| formula | space group | system | experimental value | method | remark | result |
|---|---|---|---|---|---|---|
| monoclinic Sc₂Nb₂BC | Cm | S atom occupying a C lattice site (S_C) (next to 4 Nb and 2 Sc), 1/4 substitution | - | DFT (PBEsol) | - | N(E) within ~0.4 eV of E_F 0.605 states/eV per atom |
| TaWTe4 | - | sheet | - | DFT (PBEsol) | - | N(E) within ~0.4 eV of E_F 0.652 states/eV per atom |
| orthorhombic TiNbO₄ | Cmmm | neutral missing O atom (V_O) (next to 2 Nb and 1 Ti), calculated in a cell of 24 atoms | - | LAK | - | N(E) within ~0.4 eV of E_F 0.310 states/eV per atom |
| orthorhombic CoNiSi₄ | Imma | neutral missing Si atom (V_Si) (next to 1 Co and 3 Ni), calculated in a cell of 24 atoms | - | DFT (LDA) | - | N(E) within ~0.4 eV of E_F 0.332 states/eV per atom |
| GaSn7Ge8 | P-4m2 | far pair | - | DFT (PBEsol) | doubtful | N(E) within ~0.4 eV of E_F 0.191 states/eV per atom; energy change ΔE on forming the pair from isolated defects 0.297 eV |
| orthorhombic TiTa₂NbC₄ | Cmmm | B atom occupying a C lattice site (B_C) (next to 1 Nb, 4 Ta and 1 Ti), with 25% boron | - | LAK | - | N(E) within ~0.4 eV of E_F 0.291 states/eV per atom |
| trigonal In₂GaAs₂Sb | P3m1 | neutral missing Sb atom (V_Sb), calculated in a cell of 24 atoms | - | DFT (r2SCAN) | - | N(E) within ~0.4 eV of E_F 0.148 states/eV per atom |
| rhombohedral copper gallium ditelluride | R3m | P atom occupying a Te lattice site (P_Te) (next to 1 Cu and 3 Ga), with 7.14% phosphorus | - | DFT (r2SCAN) | - | N(E) within ~0.4 eV of E_F 0.154 states/eV per atom |
| trigonal Zr₄Al₂CO | P-3m1 | neutral missing Al atom (V_Al), calculated in a cell of 32 atoms | - | DFT (PBE) | - | N(E) within ~0.4 eV of E_F 0.507 states/eV per atom |
| trigonal HfNbCN | P3m1 | W atom occupying a Nb lattice site (W_Nb), with 25% tungsten | - | DFT (r2SCAN) | doubtful | N(E) within ~0.4 eV of E_F 0.257 states/eV per atom |
| TaTe2 | P63/mmc | P substituting for Te, 1 in 16 | - | PBE+D3(BJ) | doubtful: the cells may differ in a second way, such as a distortion that only some of them made, so their differences needn't come from the stated change | N(E) within ~0.4 eV of E_F 0.624 states/eV per atom |
| cubic PtInAl | F-43m | neutral missing Pt atom (V_Pt), calculated in a cell of 24 atoms | - | DFT (LDA) | doubtful | N(E) within ~0.4 eV of E_F 0.427 states/eV per atom |
| orthorhombic PtAgMg | Imma | - | - | DFT (LDA) | - | N(E) within ~0.4 eV of E_F 0.405 states/eV per atom |
| bcc metallic lithium | - | - | shear modulus 4.22 GPa, Young's modulus 11.5 GPa (bcc), C11 13.5 GPa (bcc, 298 K), C12 11 GPa (single crystal, 300 K, adiabatic), C44 8.82 GPa (single crystal, 300 K) | DFT (PBEsol) | - | N(E) within ~0.4 eV of E_F 0.488 states/eV per atom; G_VRH 4.31 GPa; VRH-averaged elastic modulus E 11.71 GPa; elastic tensor component C11 14.82 GPa; elastic tensor component C12 13.29 GPa; elastic tensor component C44 10.97 GPa |
| monoclinic Si₅C₃Ge₂ | Cm | neutral Ge-on-Si antisite defect (Ge_Si) (site 1 of 5), calculated in a cell of 30 atoms | - | DFT (r2SCAN) | - | N(E) within ~0.4 eV of E_F 0.157 states/eV per atom |
| CsCl-type cobalt monoaluminide | - | neutral missing Al atom (V_Al), calculated in a cell of 32 atoms | - | DFT (PBEsol) | - | N(E) within ~0.4 eV of E_F 0.411 states/eV per atom |